{"formula": "monoclinic C10F8", "sg": "P2_1/c, #14", "xc": "r²SCAN+D3(BJ)", "mean atomic volume [Å³ per atom]": 12.0, "expt.": "volume 11.76 Å³/atom (100 K, diffraction)"}
{"formula": "orthorhombic Ag2GeS3", "sg": "Imm2, #44", "xc": "DFT (PBEsol)", "mean atomic volume [Å³ per atom]": 21.6, "expt.": "Ag2GeS3 (Cmc21): volume 22.06 Å³/atom (diffraction)"}
{"formula": "rhodochrosite (MnCO3)", "sg": "R-3c", "case": "+1% uniaxial strain along [0001]", "xc": "r2SCAN meta-GGA", "remark": "doubtful", "directional harmonic mean hole mass ⟨1/mh*⟩⁻¹ [m_e]": 3.602}
{"formula": "alpha-tetrathiafulvalene (C6H4S4)", "sg": "P2_1/c, #14", "case": "at 1 GPa", "xc": "r²SCAN+D3(BJ)", "longest C bond length in the first coordination shell [angstrom]": 1.350, "ΔV/V0 [%]": -6.234}
{"formula": "rhombohedral AgLaO2", "sg": "R-3m, #166", "xc": "r2SCAN meta-GGA", "G_Hill [GPa]": 23.06, "Young's modulus E in the Hill approximation [GPa]": 64.23, "elastic stiffness constant C11 [GPa]": 151.2, "elastic stiffness constant C12 [GPa]": 63.75, "elastic stiffness constant C13 [GPa]": 70.20}
{"formula": "rhombohedral MoSSc2", "sg": "R-3m, #166", "xc": "DFT (PBEsol)", "mean atomic volume [Å³ per atom]": 17.8}
{"formula": "monoclinic Ag4Ca3In2", "sg": "C2/m, #12", "xc": "r2SCAN meta-GGA", "unit cell dimension a [angstrom]": 11.29, "lattice parameter b [angstrom]": 4.771, "length of lattice vector c [angstrom]": 9.087, "mass per unit volume [g/cm^3]": 5.860, "mean nearest-neighbour distance [angstrom]": 2.921, "cell angle beta (conventional cell) [degrees]": 115.2}
{"formula": "triclinic C5H7N11O6", "sg": "P-1, #2", "case": "at 2 GPa", "xc": "HSE06+D3(BJ)", "remark": "doubtful: the cell isn't fully relaxed", "calculated minimum direct band gap [eV]": 3.085, "directional harmonic mean hole mass ⟨1/mh*⟩⁻¹ [m_e]": 8.386}
{"formula": "wurtzite CdTe", "sg": "P6_3mc, #186", "case": "-0.8% biaxial strain in the (10-10) plane", "xc": "MACE-MPA-0+D3(BJ) (machine-learned potential)", "mean atomic volume [Å³ per atom]": 34.9, "expt.": "unstrained CdTe (F-43m): volume 34.01 Å³/atom (diffraction)"}
{"formula": "TaW3S5Te3", "sg": "P3m1", "case": "-0.75% biaxial strain in the (0001) plane", "xc": "DFT-LDA", "calculated VBM–CBM gap [eV]": 0.00}
{"formula": "triclinic C10H12Sb2O4", "sg": "P-1, #2", "xc": "DSH", "calculated minimum direct band gap [eV]": 5.741}
{"formula": "rhombohedral ILiNi2O6", "sg": "R3, #146", "xc": "DFT (PBEsol)", "maximum local spin moment [μB]": 1.301}
{"formula": "cubic Ge8PdPt3", "sg": "Pm-3m, #221", "xc": "SevenNet-l3i5 (machine-learned potential)", "lowest q = 0 optical phonon frequency ν_opt (minus sign if imaginary) [cm^-1]": 57.99}
{"formula": "Rh4NiPt5", "sg": "P3m1", "xc": "PBEsol+DMFT", "largest long-lived d-shell local moment in the paramagnetic state [μB]": 0.438, "largest unscreened (instantaneous) d-shell local moment [μB]": 1.336, "ratio of the quasiparticle effective mass to the band mass": 1.326}
{"formula": "Zr2Sn2S5Se3", "sg": "P3m1", "xc": "r²SCAN+rVV10", "calculated VBM–CBM gap [eV]": 0.82}
{"formula": "orthorhombic Al2Fe3", "sg": "Fdd2, #43", "xc": "MEAM (force field)", "lowest q = 0 optical phonon frequency ν_opt (minus sign if imaginary) [cm^-1]": -142.7}
{"formula": "orthorhombic AlBiGaN", "sg": "Pmn2_1, #31", "case": "+3.6% biaxial strain in the (010) plane", "xc": "DFT-LDA", "electronic density of states near the Fermi level (within about 0.2 eV) [states/eV per atom]": 0.301}
{"formula": "tetragonal Ca3Cl2Cu2O4", "sg": "I4/mmm, #139", "case": "+2% biaxial strain in the (100) plane, other dimensions held", "xc": "r2SCAN meta-GGA", "electronic density of states near the Fermi level (within about 0.4 eV) [states/eV per atom]": 0.146, "ΔE vs. the undeformed cell [meV/atom]": 4.993, "⟨σ∥⟩ (tension positive) [GPa]": 2.959}
{"formula": "Ti3Si4C7", "sg": "R3m", "case": "+2.4% biaxial strain in the (0001) plane, other dimensions held", "xc": "HLE16", "remark": "doubtful", "CBM effective mass [m_e]": 1.00}
{"formula": "trigonal LaP2Pt2Sr", "sg": "P-3m1, #164", "case": "-2% biaxial strain in the (0001) plane", "xc": "MS-PBEl", "electronic density of states near the Fermi level (within about 0.2 eV) [states/eV per atom]": 0.290, "ΔE vs. the undeformed cell [meV/atom]": 15.23, "⟨σ∥⟩ (tension positive) [GPa]": -5.591}
{"formula": "rhombohedral Hg5Mg2Te7", "sg": "R-3m, #166", "xc": "PET-OMat-S (machine-learned potential)", "mean atomic volume [Å³ per atom]": 28.6}
{"formula": "BaFeN3", "sg": "Pmc21", "xc": "PET-OMat-S (machine-learned potential)", "ΔEf [eV per atom]": -0.45}
{"formula": "Heusler AlPd2Ti", "sg": "Fm-3m, #225", "xc": "TM", "mean atomic volume [Å³ per atom]": 14.9}
{"formula": "Sc3Co2Zn", "sg": "P4/mmm", "xc": "PBEsol+DMFT", "remark": "not the ground state", "calculated VBM–CBM gap [eV]": 0.00}